Simulation summary

Within PET-OMat-S (machine-learned potential), KICl$_{2}$ (R-3m) is found to have a mean atomic volume of 35 Å3/atom. Measurements on KICl2 (P21/c) find a volume of 33.47 Å³/atom (diffraction).
Within HSEsol, CdCaNaSb (F-43m) is found to have a calculated electronic band gap of 0.3 eV.
Within r2SCAN meta-GGA, rock-salt TaC (Fm-3m) (-0.8% biaxial strain in the (110) plane) is found to have a mean atomic volume of 11 Å3/atom. In experiments on unstrained TaC (Fm-3m), the volume is 11.04 Å³/atom (diffraction).
HfCd$_{6}$O$_{8}$ (Fm-3m) (on the lattice of Ca6HfO8) was studied in r2SCAN+D3(BJ) (remark: doubtful), where its static dielectric constant equals 18.
GdVO4 (P4/nbm) was studied in HSE06 hybrid DFT (remark: without LO-TO splitting), where its highest phonon wavenumber at q = 0 (without LO–TO splitting) equals 850 cm^-1. Experimentally, GdVO4 (I41/a) has a highest zone-centre phonon of 830 cm⁻¹ (Raman).
Within r2SCAN meta-GGA, SnInZr$_{4}$N$_{2}$ (P-6m2) is found to have a volumetric mass density of 7.485 g/cm³, an average nearest-neighbor distance ⟨d$_{NN}$⟩ of 2.479 Å, a unit-cell edge length a of 3.293 Å, a cell parameter along the c axis of 14.80 Å and an average of the 6 shortest interatomic distances from the Sn site of 3.064 Å.
Within r2SCAN+SOC, ZnGePAs (R3m) (at 2 GPa) is found to have a mean atomic volume of 21 Å3/atom.
Within PBEsol+DMFT, cubic perovskite BaMoO3 (Pm-3m) (+0.5% uniaxial strain along [001]) is found to have a largest long-lived d-shell local moment in the paramagnetic state of 0.586 μ_B, a highest instantaneous on-site magnetic moment of the d electrons of 1.805 μ_B and a quasiparticle mass renormalization of 1.600.